GGA-PBE run on CuPt-ordered In₀.₅Al₀.₅P, Zn dopant on an In site, 1 of 7 replaced finished: lattice parameter a = 4.006 Å, lattice constant c = 19.86 Å, average bond length at the dopant site (4 nearest neighbors) = 2.380 Å, volume change per atom = -1.968 %
HSE06@PBE run on ordered W₀.₅Mo₀.₅SSe [Pm], free-standing 2D crystal, thickness of 3 layers finished: calculated bandgap energy = 1.52 eV [experiment: W0.5Mo0.5SSe (alloy, P63/mmc): optical gap = 1.74 eV (nanostructure, UV-Vis absorbance)]
GGA-PBE run on YSc₂N₃ [I4/mmm] finished: mean density of states in a window of roughly ±0.4 eV centred on EF = 0.039 states/eV per atom
GGA-PBEsol run on Li₄RhH₄ [I4/m], neutral Li interstitial, 36-site supercell finished: displacement d_max of the most displaced host atom = 0.401 Å
HSE06@PBE run on Sr₂ZrSnO₆ (100) [I4/m], 5.8 Å slab finished: VBM depth below vacuum = 6.62 eV
GGA-PBEsol run on ordered SrSe₀.₂₅S₀.₇₅ [Pm3̄m] finished: mean electronic dielectric constant ε∞ = 5.004, mean long-wavelength refractive index = 2.237, birefringence n∥ − n⊥ relative to the optic axis = 0.000
HSE run on loellingite iron diarsenide (010), 17.6 Å slab (remark: doubtful: the step to a band edge, which was taken from another method's bands, may not hold here) finished: calculated smallest direct gap = 1.338 eV
r²SCAN run on ilmenite NaSbO3 [R-3], (11-20) surface, 8.0 Å film finished: calculated bandgap energy = 2.52 eV [experiment: bulk NaSbO3 (ilmenite, R-3): band gap = 3.6 eV]
PBE0@PBE run on vacancy-ordered double perovskite rubidium hexachlorostannate(IV), (111)-oriented surface, 17.5 Å slab finished: VBM depth below vacuum = 8.27 eV
HSE06@PBE run on Re₃Te₂Se₂Br [P1̄], free-standing 2D crystal, 1-layer slab finished: CBM depth below vacuum = 4.79 eV
EAM (force field) run on PtAu [P4/mmm] finished: Hill-averaged shear modulus GH = 37.14 GPa, VRH Young's modulus = 105.4 GPa, enthalpy of mixing ΔH_mix with respect to pure Fm3̄m platinum and Fm3̄m gold = 191.3 meV atom⁻¹, polycrystalline Poisson's ratio ν (Hill average) = 0.419, vL (polycrystal) = 3.611 km/s, transverse sound velocity vt of the polycrystalline aggregate = 1.350 km/s
HSE06+D3(BJ)-ATM run on Ruddlesden–Popper LiLaTiO₄ (100), 9.4 Å slab finished: CBM depth below vacuum = 2.02 eV
HSE06@PBE run on KO₃Cl, (010) surface slab, ~8 Å thick, outermost O replaced by S finished: calculated smallest direct gap = 4.720 eV
r²SCAN run on antifluorite Rh₂As, neutral antisite Rh on the As sublattice, 24-site supercell finished: mean radial displacement of the defect's first coordination shell (positive outward) = 0.064 Å, displacement d_max of the most displaced host atom = 0.064 Å
LDA run on gray antimony (Sb), (112̄0)-oriented surface, 4.4 Å slab finished: electron work function = 4.57 eV [experiment: Sb (rhombohedral, R-3m): work function = 4.6 eV]
PET-OMat-S (machine-learned potential) run on FeCoB2 [Pmn21] (remark: without LO-TO splitting) finished: highest-frequency Γ mode without LO–TO splitting = 731 cm-1